Computed values

1. samarium oxide bromide (space group P4/nmm), at 600 K: r2SCAN+rVV10 κ<sub>lat</sub> (a axis) 4.4 W m⁻¹ K⁻¹, κ<sub>L</sub> along b 4.4 W m⁻¹ K⁻¹, c-axis phonon thermal conductivity k<sub>ph</sub> 0.76 W m⁻¹ K⁻¹
2. tetrapotassium cadmium hexachloride (space group R-3c), at 300 K: r2SCAN+rVV10 lattice thermal conductivity 0.68 W m⁻¹ K⁻¹, isotopically pure lattice thermal conductivity 0.68 W m⁻¹ K⁻¹, κ<sub>lat</sub> (grain size 100 nm) 0.63 W m⁻¹ K⁻¹, phonon thermal diffusivity D<sub>ph</sub> 0.47 mm²/s, constant-volume heat capacity 1.44 MJ/(m³ K), heat-capacity-weighted mean anharmonic linewidth relative to frequency (%) 6.3
3. trihafnium tetranitride (space group C2/m), at 600 K: r²SCAN κ<sub>lat</sub> (a axis) 4.8 W m⁻¹ K⁻¹, κ<sub>L</sub> along b 8.0 W m⁻¹ K⁻¹, c-axis phonon thermal conductivity k<sub>ph</sub> 5.4 W m⁻¹ K⁻¹
4. N<sub>2</sub>SnSr<sub>2</sub> (space group Cmce), at 600 K: r²SCAN (remark: metallic, and in good metals electrons carry most of the heat; the lattice part leaves out scattering by electrons, so may be too high) κ<sub>lat</sub> (a axis) 2.2 W m⁻¹ K⁻¹, κ<sub>L</sub> along b 1.9 W m⁻¹ K⁻¹, c-axis phonon thermal conductivity k<sub>ph</sub> 1.5 W m⁻¹ K⁻¹
5. layered perovskite distrontium iridium tetroxide, at 300 K: r²SCAN κ<sub>lat</sub> (a axis) 3.2 W m⁻¹ K⁻¹, κ<sub>L</sub> along b 3.2 W m⁻¹ K⁻¹, c-axis phonon thermal conductivity k<sub>ph</sub> 3.1 W m⁻¹ K⁻¹; vs expt.: thermal conductivity 2 W/(m K) (polycrystal, 295 K, PPMS thermal transport option)
6. AsP<sub>5</sub> (space group Cm), at 600 K: r2SCAN+rVV10 κ<sub>lat</sub> (a axis) 1.7 W m⁻¹ K⁻¹, κ<sub>L</sub> along b 22 W m⁻¹ K⁻¹, c-axis phonon thermal conductivity k<sub>ph</sub> 2.9 W m⁻¹ K⁻¹
7. SbSiTe3 (space group No. 148), at 600 K: r2SCAN+rVV10 κ<sub>lat</sub> (a axis) 1.4 W m⁻¹ K⁻¹, κ<sub>L</sub> along b 1.4 W m⁻¹ K⁻¹, c-axis phonon thermal conductivity k<sub>ph</sub> 0.40 W m⁻¹ K⁻¹
8. B<sub>2</sub>MnO<sub>6</sub>Sr<sub>2</sub> (space group C2/m), at 600 K: r2SCAN+U κ<sub>lat</sub> (a axis) 1.8 W m⁻¹ K⁻¹, κ<sub>L</sub> along b 1.8 W m⁻¹ K⁻¹, c-axis phonon thermal conductivity k<sub>ph</sub> 1.6 W m⁻¹ K⁻¹
9. Hg<sub>2</sub>MgS<sub>3</sub> (space group Imm2), at 300 K: r2SCAN+rVV10 lattice thermal conductivity 0.93 W m⁻¹ K⁻¹, isotopically pure lattice thermal conductivity 0.94 W m⁻¹ K⁻¹, κ<sub>lat</sub> (grain size 100 nm) 0.80 W m⁻¹ K⁻¹, phonon thermal diffusivity D<sub>ph</sub> 0.60 mm²/s, constant-volume heat capacity 1.55 MJ/(m³ K), heat-capacity-weighted mean anharmonic linewidth relative to frequency (%) 6.8
10. K2SrCeSe4 (space group P2/m), at 600 K: r2SCAN+rVV10 lattice thermal conductivity 1.6 W m⁻¹ K⁻¹, isotopically pure lattice thermal conductivity 1.6 W m⁻¹ K⁻¹, κ<sub>lat</sub> (grain size 100 nm) 1.4 W m⁻¹ K⁻¹, phonon thermal diffusivity D<sub>ph</sub> 1.2 mm²/s, constant-volume heat capacity 1.33 MJ/(m³ K), heat-capacity-weighted mean anharmonic linewidth relative to frequency (%) 3.4
11. Br<sub>3</sub>Gd<sub>2</sub>N (space group P-1), at 600 K: r2SCAN+rVV10 κ<sub>lat</sub> (a axis) 0.49 W m⁻¹ K⁻¹, κ<sub>L</sub> along b 0.53 W m⁻¹ K⁻¹, c-axis phonon thermal conductivity k<sub>ph</sub> 0.72 W m⁻¹ K⁻¹
12. N<sub>3</sub>VZn<sub>2</sub> (space group Cmc2<sub>1</sub>), at 600 K: r²SCAN κ<sub>lat</sub> (a axis) 12 W m⁻¹ K⁻¹, κ<sub>L</sub> along b 12 W m⁻¹ K⁻¹, c-axis phonon thermal conductivity k<sub>ph</sub> 13 W m⁻¹ K⁻¹
13. Al<sub>2</sub>MnO<sub>6</sub>Ti (space group R3), at 300 K: r2SCAN+U κ<sub>lat</sub> (a axis) 10 W m⁻¹ K⁻¹, κ<sub>L</sub> along b 10 W m⁻¹ K⁻¹, c-axis phonon thermal conductivity k<sub>ph</sub> 9.7 W m⁻¹ K⁻¹
14. Sr5SnTe6 (space group C2/m), at 300 K: r2SCAN+rVV10 lattice thermal conductivity 3.2 W m⁻¹ K⁻¹, isotopically pure lattice thermal conductivity 3.2 W m⁻¹ K⁻¹, κ<sub>lat</sub> (grain size 100 nm) 2.4 W m⁻¹ K⁻¹, phonon thermal diffusivity D<sub>ph</sub> 2.8 mm²/s, constant-volume heat capacity 1.12 MJ/(m³ K), heat-capacity-weighted mean anharmonic linewidth relative to frequency (%) 1.9
15. Ca<sub>4</sub>OPSb (space group I4mm), at 300 K: r²SCAN κ<sub>lat</sub> (a axis) 3.0 W m⁻¹ K⁻¹, κ<sub>L</sub> along b 3.0 W m⁻¹ K⁻¹, c-axis phonon thermal conductivity k<sub>ph</sub> 2.3 W m⁻¹ K⁻¹
16. KNaSi2O5 (space group P21/c), at 600 K: r²SCAN lattice thermal conductivity 1.4 W m⁻¹ K⁻¹, isotopically pure lattice thermal conductivity 1.4 W m⁻¹ K⁻¹, κ<sub>lat</sub> (grain size 100 nm) 1.4 W m⁻¹ K⁻¹, phonon thermal diffusivity D<sub>ph</sub> 0.53 mm²/s, constant-volume heat capacity 2.69 MJ/(m³ K), heat-capacity-weighted mean anharmonic linewidth relative to frequency (%) 6.6